Simulation summary

PBEsol+U run on MnNiCa3O6 (space group R-3c) (remark: not the ground state) finished: highest spin moment of any atom = 2.574 μ_B [measured: ordered moment 2.2 μB (for Mn, neutron powder diffraction)]
GGA-PBEsol run on Ni8PdPt6 (space group C2/m), neutral Ni vacancy (VNi) (site 1 of 3), relative to the pure elements, supercell of 30 atoms finished: E_f = 1.43 eV
HSE run on CuGe2P3 (space group Cc), neutral Ge-on-P antisite defect (GeP) (site 2 of 3), cell size N_atoms = 36 finished: calculated widest DOS gap near the Fermi level EF = 0.596 eV, calculated highest occupied to lowest unoccupied eigenvalue gap = 0.000 eV [measured: undoped CuGe2P3 (phase not stated): band gap 0.9 eV (298 K)]
SOGGA11 run on PdPS (space group P2_13), neutral interstitial P (P_i), cell size N_atoms = 24 finished: density of electronic states g(E) within roughly 0.4 eV on either side of the Fermi level = 0.438 states/eV per atom